Simulation summary

PBEsol predicts that Sc2InN3 (I4/mmm) (biaxial ε∥ = +0.75%, (001) plane) has a volume of 11.8 Å³/atom.
r2SCAN predicts that lithium oxide (Li2O) (Fm-3m) (biaxial ε∥ = -1.2%, (111) plane) has a volume of 7.8 Å³/atom. When unstrained Li2O (Fm-3m) is measured, the volume is 8.22 Å³/atom (diffraction).
PET-OMat-S (machine-learned potential) predicts that body-centered cubic rubidium has a volume of 90.2 Å³/atom. In the lab, Rb (Im-3m) shows a volume of 88.14 Å³/atom (77 K, diffraction).
PBE+D3(BJ) gives cubic strontium chloride (biaxial ε∥ = +1%, (110) plane) a volume of 28.8 Å³/atom. Experiment gives unstrained SrCl2 (Fm-3m) a volume of 28.30 Å³/atom (diffraction).
PBE gives fcc calcium (Fm-3m) a volume of 42.1 Å³/atom. Measurements on it find a volume of 43.63 Å³/atom (299 K, diffraction).
r2SCAN predicts that NaAlSi (P4/nmm) has a volume of 20.6 Å³/atom. Measurements on it find a volume of 21.03 Å³/atom (diffraction).
PBEsol predicts that AgZn (Fd-3m) has a volume of 15.4 Å³/atom. As measured, AgZn (Pm-3m) has a volume of 15.72 Å³/atom (diffraction).
PET-MAD-S 1.6 (machine-learned potential) gives B2 ZrRu (Pm-3m) a volume of 17.5 Å³/atom. In the lab, it shows a volume of 17.21 Å³/atom (diffraction).